| Compound | Space group | System | Functional | Calculated direct band gap [eV] | experiment |
|---|---|---|---|---|---|
| Mg2GeO4 | Fd-3m | +2.25% biaxial strain in the (001) plane | AM05 | 2.960 | Mg2GeO4 (spinel, Fd-3m): optical gap 5.1 eV (film, spectroscopic ellipsometry) |
| rocksalt RbH | - | - | GW (G0W0 from PBE) | 5.123 | band gap 4.91 eV (powder, optical transmission) |
| 2H-SiC | No. 186 | - | r²SCAN | 4.487 | SiC (3C, F-43m): smallest direct gap 6.0 eV (298 K) |
| rock-salt NaBr | Fm-3m | +2% biaxial strain in the (111) plane | GW (G0W0 from LDA) | 6.437 | unstrained NaBr (NaCl structure, Fm-3m): band gap 7.5 eV |
| SnCl4 | No. 139 | - | HSE06@PBE | 2.618 | - |
| RbYS2 | R-3m | -0.8% biaxial strain in the (0001) plane | HSE06@PBE | 3.999 | - |
| ZrPtGe | F-43m | -3% uniaxial strain along [110] | GGA-PBE | 1.585 | - |
| ilmenite CdSnO3 | R-3 | - | LDA | 1.297 | band gap 3.07 eV (ilmenite) |